Simulation summary

RbAu5 [P6/mmm] by r²SCAN -> density 13.44 g/cc, average nearest-neighbor distance ⟨d_NN⟩ 2.895 Å, unit-cell edge length a 5.850 Å, mean distance between the rubidium site and the 18 closest atoms 3.579 Å; vs experiment: a = 5.76, c = 4.448 Å (diffraction)
Ag2AlGaSe4 [I-4] by r²SCAN -> density 5.279 g/cc, average nearest-neighbor distance ⟨d_NN⟩ 2.465 Å, unit-cell edge length a 6.005 Å, cell length c 10.96 Å, mean distance between the selenium site and the 4 closest atoms 2.533 Å
zincite (ZnO) by GGA-PBEsol -> density 5.697 g/cc, average nearest-neighbor distance ⟨d_NN⟩ 1.973 Å, unit-cell edge length a 3.238 Å, cell length c 5.226 Å, minimum pair distance r_min around Zn sites 1.973 Å; vs experiment: density 5.606 g/cm³ (zincite), a = 3.25, c = 5.19 Å (zincite)
In3AlP3Sb [Pmm2] by GGA-PBEsol -> density 4.651 g/cc, average nearest-neighbor distance ⟨d_NN⟩ 2.492 Å, unit-cell edge length a 4.215 Å, cell parameter along the b axis 8.358 Å, cell length c 5.940 Å, mean distance between the phosphorus site and the 4 closest atoms 2.532 Å
Na2V2O3S3 [R3m] by GGA-PBE -> density 3.248 g/cc, average nearest-neighbor distance ⟨d_NN⟩ 2.209 Å, unit-cell edge length a 5.619 Å, cell length c 16.38 Å, first-shell ⟨d⟩ at the V site 2.043 Å
Ba2RuTiO6 [P4/mmm] by GGA-PBEsol -> density 6.926 g/cc, average nearest-neighbor distance ⟨d_NN⟩ 2.137 Å, unit-cell edge length a 3.953 Å, cell length c 7.971 Å, mean distance between the titanium site and the 6 closest atoms 1.973 Å
HfVTi2O8 [Pmm2] by r²SCAN -> density 6.240 g/cc, average nearest-neighbor distance ⟨d_NN⟩ 1.921 Å, unit-cell edge length a 3.382 Å, cell parameter along the b axis 3.434 Å, mean distance between the vanadium site and the 4 closest atoms 1.902 Å
SnSSe [C2/m] by PBE+D3(BJ) -> density 5.252 g/cc, average nearest-neighbor distance ⟨d_NN⟩ 2.636 Å, unit-cell edge length a 13.49 Å, cell parameter along the b axis 3.756 Å, cell length c 6.491 Å, conventional unit cell angle β 117.9 deg
Li3AgAuH5 [Imm2] by PBE+D3(BJ) -> density 5.955 g/cc, average nearest-neighbor distance ⟨d_NN⟩ 1.826 Å, unit-cell edge length a 3.213 Å, cell parameter along the b axis 3.345 Å, cell length c 17.16 Å, first-shell ⟨d⟩ at the H site 1.914 Å
NaAuTe [P63/mmc] by GGA-PBEsol -> density 7.361 g/cc, average nearest-neighbor distance ⟨d_NN⟩ 2.924 Å, unit-cell edge length a 4.649 Å, cell length c 8.378 Å, mean distance between the sodium site and the 6 closest atoms 3.405 Å; vs experiment: a = 4.567, c = 8.483 Å (diffraction)
CsCl-type LiBr by GGA-PBEsol -> density 3.472 g/cc, average nearest-neighbor distance ⟨d_NN⟩ 2.999 Å, unit-cell edge length a 3.463 Å, minimum pair distance r_min around Li sites 2.999 Å; vs experiment: LiBr (Fm-3m): density 3.464 g/cm³ (298 K, given as specific gravity)
CuSnO3 [C2/m] by GGA-PBEsol -> density 6.243 g/cc, average nearest-neighbor distance ⟨d_NN⟩ 1.977 Å, unit-cell edge length a 11.20 Å, cell parameter along the b axis 3.237 Å, cell length c 7.210 Å, conventional unit cell angle β 110.5 deg
alpha-CsCl [Pm-3m] by GGA-PBE -> density 3.757 g/cc, average nearest-neighbor distance ⟨d_NN⟩ 3.643 Å, unit-cell edge length a 4.206 Å, mean distance between the chlorine site and the 8 closest atoms 3.643 Å; vs experiment: density 3.95 g/cm³, a = 4.12 Å (cubic CsCl type, quoted experimental value)
Ga2O3 [Pbcn] by GGA-PBEsol -> density 6.572 g/cc, average nearest-neighbor distance ⟨d_NN⟩ 1.943 Å, unit-cell edge length a 7.367 Å, cell parameter along the b axis 5.018 Å, cell length c 5.125 Å, mean distance between the gallium site and the 6 closest atoms 2.014 Å; vs experiment: Ga2O3 (alpha, R-3c): density 6.44 g/cm³
PdCo [P-3m1] by GGA-PBEsol -> density 10.82 g/cc, average nearest-neighbor distance ⟨d_NN⟩ 2.490 Å, unit-cell edge length a 2.641 Å, cell length c 8.400 Å, mean distance between the cobalt site and the 12 closest atoms 2.566 Å
ScGaBN3 [Cm] by GGA-PBEsol -> density 4.577 g/cc, average nearest-neighbor distance ⟨d_NN⟩ 1.731 Å, unit-cell edge length a 10.16 Å, cell parameter along the b axis 3.021 Å, cell length c 4.366 Å, conventional unit cell angle β 114.9 deg